Compound	Space group	Case	Theory	Remark	Result	experimental value
TlSeS	P21/c	-	r²SCAN+D3(BJ)	-	calculated direct band gap 1.264 eV	-
CCl3F3Sn	C2/m	-	r²SCAN-L	doubtful: it includes the strain energy of another functional's geometry	formation energy from the elements -1.2 eV per atom	-
SnMo3Se2Te6	P3m1	-	r²SCAN+rVV10	-	ρ 7.131 g/cm³; average nearest-neighbour interatomic distance 2.733 Å; a 3.547 Å; c 28.42 Å; average distance from the Sn site to its 6 nearest neighbors 2.949 Å	-
PbSnMgSe3	I4mm	-	PET-OMAD-S (machine-learned potential)	without LO-TO splitting	highest Γ-point phonon frequency 245 cm^-1	-
C8H20Cu2I2N4S4	P-1	at 0.5 GPa	r²SCAN+D3(BJ)	doubtful: the k-points may have missed a band edge, or a crossing of bands	electron effective mass m* 6.79 m₀	-
CCl4	I-42m	-	DD-r²SCANH+SOC	-	calculated direct band gap 8.796 eV; median photon energy hν for optical transitions 15.82 eV	-
Nb2NiAs	P21/m	-	HSE06 hybrid DFT	-	K_0 216 GPa	-
Sn2GeSi5	Ima2	-	HSE06 hybrid DFT	-	V/N 24 Å³ per atom	-
C20H8N2S4	P21	at 6 GPa	DFT-LDA	-	directional harmonic mean hole mass ⟨1/m_h*⟩⁻¹ 1.233 m₀	-
MnPtCo3Ni3	Amm2	+1.5% biaxial strain in the (010) plane	GGA-PBEsol	-	a 3.641 Å; b 6.885 Å; c 7.311 Å; ρ 10.93 g/cm³; average nearest-neighbour interatomic distance 2.478 Å; smallest first-neighbour distance of manganese 2.474 Å	-
Mo4AlRuN2	P-6m2	uniaxial strain ∥ [11-20]: -1.5%	r2SCAN meta-GGA	-	DOS near E_F (about ±0.2 eV) 0.597 states/eV per atom; strain energy E_s 1.665 meV per atom; uniaxial tensile stress (negative in compression) -3.353 GPa	-
Cd2FeHgTe4	Pmm2	uniaxial strain ∥ [010]: +0.75%	r2SCAN meta-GGA	-	net magnetization 0.0 Bohr magnetons per atom	-
bismuthinite (Bi2S3)	Pnma	-1.5% biaxial strain in the (100) plane	r²SCAN+D3(BJ)	-	calculated band-gap energy 1.7 eV	unstrained Bi2S3 (Pnma): band gap 1.3 eV (direct)
RbRuS2	C2/c	-	GGA-PBEsol	-	V/N 25 Å³ per atom	-
CoNi3	Pmmn	-	EAM (force field)	without LO-TO splitting	highest Γ-point phonon frequency 312 cm^-1	-
CaAl2Se2S2	P-4	-	HSE06 hybrid DFT	-	ρ 2.963 g/cm³; average nearest-neighbour interatomic distance 2.382 Å; a 6.380 Å; c 8.705 Å; average distance from the Ca site to its 4 nearest neighbors 2.871 Å	-
Na2IrF6	P-31m	at 10 GPa	r2SCAN meta-GGA	doubtful: the run may have ended in a false, metastable or unconverged electronic or spin state	DOS near E_F (about ±0.2 eV) 0.650 states/eV per atom; spin polarisation near the Fermi level -99.62 %; maximum site-projected spin moment 0.574 μ_B	-
Mn2IrCo2PdGa2	P-4m2	-	LAK	-	DOS near E_F (about ±0.2 eV) 0.345 states/eV per atom; spin polarisation near the Fermi level 0.99 %; maximum site-projected spin moment 3.633 μ_B	-
TlMgSbBr6	P-31c	-	HSE06 hybrid DFT	-	ρ 4.247 g/cm³; average nearest-neighbour interatomic distance 2.778 Å; a 7.102 Å; c 14.86 Å	-
N-Nb2O5	C2/m	-2% biaxial strain in the (001) plane	HSE06 hybrid DFT	-	V/N 14 Å³ per atom	unstrained Nb2O5 (C2/c): volume 11.91 Å³/atom (diffraction)
SbSeI	P63mc	-	rev-vdW-DF2	-	electron effective mass m* 1.98 m₀	-
C12H24N2S2	P-1	at 3 GPa	GW (G₀W₀@r²SCAN)	-	calculated band-gap energy 4.1 eV	-
CBr3F3Ge	C2/m	-	HSE06+D3	-	calculated band-gap energy 4.9 eV	-
Gd2Ti2O7	C2/m	-	PBEsol+SOC	-	maximum site-projected spin moment 6.734 μ_B; max. abs. orbital moment on a single atom 0.015 μ_B	Gd2Ti2O7 (pyrochlore, Fd-3m): ordered moment 1.9 μB (for Gd, 0.25 K, less ordered Gd sublattice (1/4 of sites), 4-k model, neutron diffraction)